DFT results

## InGaAl₄N₂P₄ in Cm, No. 8
hybrid DFT (HSE06) results
bulk modulus K: 108 GPa

## Sc₆Sb₃AsSe₂ in C2/m, No. 12
DFT (PBEsol) results
bulk modulus K: 80 GPa

## Ti₃VO₆ in R3, No. 146
SevenNet-l3i5 (machine-learned potential) results
bulk modulus K: 166 GPa

## BaSnNb2O8 in C2/m
MACE-MPA-0 (machine-learned potential) results
bulk modulus K: 47 GPa

## ZrTiAg in P4/nmm, No. 129
hybrid DFT (HSE06) results
bulk modulus K: 114 GPa

## BaYCuSe₃ in P2₁/m, No. 11
PET-OMat-S (machine-learned potential) results
bulk modulus K: 43 GPa

## Rb₂GeClBr₃ in Immm, No. 71
vdW-DF2 results
bulk modulus K: 18 GPa

## calcium disulphide in Immm, No. 71
DFT (PBEsol) results
bulk modulus K: 49 GPa

## Ta3Mo5 in I4mm
DFT (PBEsol) results
bulk modulus K: 254 GPa

## LaAg₈Zn₄ in I4/mmm, No. 139
MACE-MPA-0 (machine-learned potential) results
bulk modulus K: 76 GPa

## cubic perovskite strontium ferrate(IV) in Pm3̄m, No. 221
HISS results
bulk modulus K: 177 GPa
experiment: bulk modulus 146 GPa

## SrGeN₂ in P2₁/c, No. 14
PET-MAD-S 1.6 (machine-learned potential) results
bulk modulus K: 100 GPa

## Ca₃Ni₄Si₄N₃ in I4/mmm, No. 139
DFT (PBEsol) results
bulk modulus K: 131 GPa

## La₄Se₃S₅ in P1, No. 1
MACE-MPA-0 (machine-learned potential) results
bulk modulus K: 70 GPa

## SrCaZrPbO₆ in R3, No. 146
hybrid DFT (HSE06) results
bulk modulus K: 141 GPa

## Al2Se2S3 in C2/m
SevenNet-0+D3(BJ) (machine-learned potential) results
bulk modulus K: 27 GPa

## Mn₆Fe₆CoNi₂ in Cm, No. 8
MACE-MPA-0 (machine-learned potential) results
bulk modulus K: 128 GPa

## Ca₂CuSb in I4/mmm, No. 139
DFT (r2SCAN) results
bulk modulus K: 44 GPa

## Ru₅Ir₄ in I4/mmm, No. 139
PET-MAD-S 1.6 (machine-learned potential) results
bulk modulus K: 265 GPa

## Ba₅Sr₂ in R3̄m, No. 166
DFT (PBEsol) results
bulk modulus K: 10 GPa

## Ti6Nb3FeCo2 in Cmmm
DFT (r2SCAN) results
remark: doubtful
bulk modulus K: 147 GPa

## Fe₂Co₃Pt₄ in C2/m, No. 12
PET-OMat-S (machine-learned potential) results
bulk modulus K: 178 GPa

## B₃AlNAs₃ in Amm2, No. 38
DFT (PBEsol) results
bulk modulus K: 138 GPa

## Hf₂ZrTaSi₂ in Fmm2, No. 42
DFT (PBEsol) results
bulk modulus K: 163 GPa